{"formula": "A15 Ti3Ir", "case": "Cd atom occupying an Ir lattice site (Cd_Ir), 25% Cd substitution", "xc": "PBE", "DOS within ~0.4 eV of EF [states/eV per atom]": 1.293}
{"formula": "(110) NiFe surface", "sg": "P4mm", "case": "t_film = 7.1 Å", "xc": "RPBE", "theoretical band gap [eV]": 0.0}
{"formula": "Ga2AlP2As", "sg": "P3m1", "case": "neutral As-on-Ga antisite (next to 3 As and 1 P), 24-atom cell, from the pure elements", "xc": "PBE", "remark": "doubtful", "E_f [eV]": 2.1}
{"formula": "(0001) alpha-scandium surface", "case": "t_film = 5.1 Å", "xc": "rSCAN", "workfunction [eV]": 3.7, "experiment": "Sc (P63/mmc): work function 3.5 eV"}
{"formula": "(100) Y2Sc2InN5 surface", "sg": "C2/m", "case": "t_film = 9.6 Å", "xc": "HSE06", "theoretical band gap [eV]": 0.2}
{"formula": "(11-20) TaWN2 surface", "sg": "P3m1", "case": "t_film = 7.6 Å", "xc": "LDA", "workfunction [eV]": 3.8}
{"formula": "Sr5Sb2PO12", "sg": "P-1", "xc": "PBEsol", "remark": "doubtful: the cell and its end members may not have kept one structure", "mixing enthalpy with respect to P-1 Sr5Sb3O12 and P-1 Sr5P3O12 [meV per atom]": 79.41}
{"formula": "(001) B1 niobium carbide surface", "case": "t_film = 11.1 Å", "xc": "PBEsol", "mean nearest-neighbour (NN) spacing [Å]": 2.170, "distance between the top and bottom atomic planes of the slab [Å]": 9.010, "shortest interatomic distance [Å]": 2.089}
{"formula": "VMoS2Se2", "sg": "P-6m2", "case": "neutral missing Mo atom (Va_Mo), cell size N_atoms = 24", "xc": "MS2", "DOS within ~0.4 eV of EF [states/eV per atom]": 0.403, "spin polarization near the Fermi level [%]": 19.49, "total magnetization of the cell [μ_B]": 6.666, "highest spin moment of any atom [μ_B]": 0.991}
{"formula": "(001) β-TaNO surface", "sg": "P2_1/c", "case": "t_film = 7.6 Å", "xc": "LDA", "electron affinity [eV]": 5.4}
{"formula": "C40 tantalum disilicide", "sg": "P6_422", "xc": "PBEsol", "DOS within ~0.2 eV of EF [states/eV per atom]": 0.369}
{"formula": "In3P2As", "sg": "I-4m2", "case": "neutral As-on-In antisite (next to 4 P), 30-atom cell", "xc": "HSE06", "theoretical largest spacing between adjacent energy levels near the Fermi level [eV]": 0.996, "theoretical HOMO-LUMO energy gap ΔEHL [eV]": 0.996}